Computed values

## BaCu$_2$O$_2$ (I4$_1$/amd), B on the Cu site, 1/12 substitution
r2SCAN+rVV10 results
calculated maximum gap around the Fermi energy: 1.084 eV
calculated energy gap between occupied and unoccupied states: 1.084 eV

## tetragonal In₄Ga₂P₃As₃ (P-4m2, no. 115), neutral indium on the gallium site (In_Ga), 24-atom cell
HSE12s results
calculated maximum gap around the Fermi energy: 1.175 eV
calculated energy gap between occupied and unoccupied states: 1.175 eV

## kesterite CZGeS, boron-for-germanium substitution (B_Ge), 1 in 4
DFT-r2SCAN results
remark: doubtful: the moment doesn't fit the electron count, so bands are partly filled on this k-mesh
calculated maximum gap around the Fermi energy: 1.221 eV
calculated energy gap between occupied and unoccupied states: 0.000 eV
expt.: undoped Cu2ZnGeS4 (I-4): band gap 2.25 eV (single crystal, spectroscopic ellipsometry at room temperature)

## orthorhombic calcium titanium trioxide, cobalt-for-calcium substitution (Co_Ca), 1 in 8
DFT-HSE06 results
remark: doubtful
calculated maximum gap around the Fermi energy: 3.356 eV
expt.: CaTiO3 (Pnma): band gap 3.4 eV (n-type)

## monoclinic ScBi₂S₄Cl (C2/m, no. 12), iodine-for-sulfur substitution (I_S) (next to 1 Bi and 2 Sc), 1 in 12
DFT-r2SCAN results
calculated maximum gap around the Fermi energy: 1.718 eV
calculated energy gap between occupied and unoccupied states: 0.000 eV

## rhombohedral Zn₃S₂Te (R3m, no. 160), neutral vacancy on the tellurium sublattice (V_Te), 24-atom cell
DFT-r2SCAN results
calculated maximum gap around the Fermi energy: 0.969 eV
calculated energy gap between occupied and unoccupied states: 0.969 eV

## tetragonal Sc₂MnS₄ (I4₁/amd, no. 141), indium-for-scandium substitution (In_Sc), 1 in 8
r2SCAN-L results
remark: not the ground state
calculated maximum gap around the Fermi energy: 0.872 eV
calculated energy gap between occupied and unoccupied states: 0.872 eV

## monoclinic InAl₃P₄ (Pm, no. 6), boron-for-aluminum substitution (B_Al) (site 2 of 3), 1 in 12
DD-RSH-CAM results
calculated maximum gap around the Fermi energy: 2.235 eV
calculated energy gap between occupied and unoccupied states: 2.235 eV

## rock-salt tin monotelluride, silicon-for-tin substitution (Si_Sn), 1 in 16
DFT-HSE06 results
remark: doubtful: the cells may differ in a second way, such as a distortion that only some of them made, so their differences needn't come from the stated change
calculated maximum gap around the Fermi energy: 0.464 eV
calculated energy gap between occupied and unoccupied states: 0.464 eV
expt.: undoped SnTe (rock-salt, Fm-3m): band gap 0.3 eV (0 K, direct)

## monoclinic SrLaFeSnO₆ (Pc, no. 7)
DFT-HSE06 results
remark: not the ground state
calculated maximum gap around the Fermi energy: 3.254 eV
calculated energy gap between occupied and unoccupied states: 3.254 eV
maximum site-projected spin moment: 4.178 Bohr magnetons

## Cd4S2SeTe (Amm2), neutral S-on-Te antisite, 32-atom cell
HSE06@PBE results
calculated maximum gap around the Fermi energy: 1.100 eV
calculated energy gap between occupied and unoccupied states: 1.100 eV

## monoclinic InGaSSe (C2/m, no. 12)
r2SCANh results
calculated maximum gap around the Fermi energy: 1.913 eV
calculated energy gap between occupied and unoccupied states: 1.913 eV

## orthorhombic MgCdZn₃Te₅ (Imm2, no. 44), bromine-for-tellurium substitution (Br_Te) (site 4 of 5), 10% Br
DFT-HSE06 results
calculated maximum gap around the Fermi energy: 1.768 eV
calculated energy gap between occupied and unoccupied states: 0.000 eV

## InGaPSb (Cm), Al substituting for In (next to 1 P and 3 Sb), 1 in 9
HISS+SOC results
calculated maximum gap around the Fermi energy: 0.831 eV
calculated energy gap between occupied and unoccupied states: 0.831 eV

## Ag2S (Cmcm), Hg substituting for Ag (6-fold site), 1 in 16
DFT-HSE06 results
calculated maximum gap around the Fermi energy: 0.832 eV
calculated energy gap between occupied and unoccupied states: 0.000 eV
expt.: undoped Ag2S (α, P21/c): band gap 0.9 eV (bulk, approximate value)

## GaAl2P3 (P3m1)
TASK results
calculated maximum gap around the Fermi energy: 2.541 eV
calculated energy gap between occupied and unoccupied states: 2.541 eV

## tetragonal Rb₂CaMgSb₂ (P-4m2, no. 115)
r2SCAN+D3(BJ)-ATM results
calculated maximum gap around the Fermi energy: 1.712 eV
calculated energy gap between occupied and unoccupied states: 1.712 eV

## monoclinic Nb₃Ni₅Sb₅ (C2, no. 5), molybdenum-for-niobium substitution (Mo_Nb) (site 1 of 2), 1 in 6
GAM results
calculated maximum gap around the Fermi energy: 0.331 eV
calculated energy gap between occupied and unoccupied states: 0.000 eV

## monoclinic SrAgBiSe₃ (P2₁/m, no. 11)
HISS results
calculated maximum gap around the Fermi energy: 1.760 eV
calculated energy gap between occupied and unoccupied states: 1.760 eV

## Al6AsP5 (Cm), Si substituting for P (site 2 of 3), 1 in 15
DFT-r2SCAN results
calculated maximum gap around the Fermi energy: 1.505 eV
calculated energy gap between occupied and unoccupied states: 0.000 eV

## Bi4Si3O12 (I-43d), Zn substituting for Si, 1 in 6
GAM results
calculated maximum gap around the Fermi energy: 3.788 eV
calculated energy gap between occupied and unoccupied states: 0.000 eV
expt.: undoped Bi4Si3O12 (I-43d): optical gap 4.35 eV (single crystal, transmission cut-off wavelength)

## monoclinic ZnAl₄GeN₆ (Cm, no. 8), arsenic-for-nitrogen substitution (As_N) (site 4 of 4), 1 in 18
r2SCANh results
calculated maximum gap around the Fermi energy: 3.070 eV
calculated energy gap between occupied and unoccupied states: 3.070 eV

## orthorhombic FeAs₂O (Pmc2₁, no. 26)
DFT-HSE06 results
calculated maximum gap around the Fermi energy: 1.536 eV
calculated energy gap between occupied and unoccupied states: 1.536 eV
maximum site-projected spin moment: 3.513 Bohr magnetons

## trigonal CsGaBiH (P3m1, no. 156)
DFT-HSE06 results
calculated maximum gap around the Fermi energy: 0.263 eV
calculated energy gap between occupied and unoccupied states: 0.263 eV